Computed values

[MACE-MPA-0 (machine-learned potential)] MgZnGe2O4 (Cm): volume = 13.5 Å³ per atom
[rev-vdW-DF2] Cs2AgAlF6 (Fm-3m): volume = 16.8 Å³ per atom
[PET-OMAD-S+D3(BJ) (machine-learned potential)] GaS (R3m), +3.6% uniaxial strain along [0001]: volume = 20.8 Å³ per atom; vs lab value: unstrained GaS (P63/mmc): volume 21.57 Å³/atom (diffraction)
[LDA] Pb2ZrGeN4 (Cm), -3% (100) biaxial strain: volume = 15.1 Å³ per atom
[MACE-MPA-0 (machine-learned potential)] Zn3SeTe2 (P3m1): volume = 27.8 Å³ per atom
[PET-OMat-S (machine-learned potential)] CoCdSb2S2 (Pm): volume = 21.2 Å³ per atom
[PBE] TaWN2 (Imm2): volume = 10.6 Å³ per atom
[PBE] Sr2BiNbO6 (Pmm2): volume = 17.5 Å³ per atom
[GFN1-xTB (tight binding)] Ge9Si (R3m), +1.5% (10-10) biaxial strain: volume = 24.6 Å³ per atom
[rev-vdW-DF2] cubic perovskite SZO: volume = 14.5 Å³ per atom; vs lab value: SrZrO3 (Pnma): volume 13.79 Å³/atom (diffraction)
[PBEsol] Sc2MgCdAl2O8 (Pm): volume = 11.3 Å³ per atom
[PBE] ZrPbSi2O8 (Pmmm), pressure: 7.5 GPa: volume = 10.7 Å³ per atom
[PBE] ScVFe4 (P-3m1): volume = 12.9 Å³ per atom
[PBE] TaWMo2P4 (Cm), +2% (100) biaxial strain: volume = 15.4 Å³ per atom
[MACE-MPA-0 (machine-learned potential)] K3NaCrCl6 (R-3m), pressure: 4 GPa: volume = 24.8 Å³ per atom
[Stillinger-Weber (force field)] Cd8Se5Te3 (P3m1): volume = 29.9 Å³ per atom
[PET-OMAD-S+D3(BJ) (machine-learned potential)] In3PAs2 (Imm2): volume = 26.4 Å³ per atom
[SevenNet-0+D3(BJ) (machine-learned potential)] Sn5SiGe6 (P3m1), -2% (11-20) biaxial strain: volume = 27.0 Å³ per atom
[r2SCAN+rVV10] TaMoPt2Se8 (P-6m2), uniaxial strain ∥ [1-100]: -0.8%: volume = 21.5 Å³ per atom
[PBE] In2TlGaTe4 (I222): volume = 33.0 Å³ per atom
[rev-vdW-DF2] lead(II) chloride (P-3m1): volume = 30.8 Å³ per atom; vs lab value: PbCl2 (Pnma): volume 25.91 Å³/atom (diffraction)
[rSCAN] AuSn3 (Pm-3m): volume = 24.5 Å³ per atom
[PBE] InAlTe2 (R-3m): volume = 29.2 Å³ per atom
[PET-OMat-S (machine-learned potential)] Ti3W2VN6 (Amm2), pressure: 4 GPa: volume = 9.5 Å³ per atom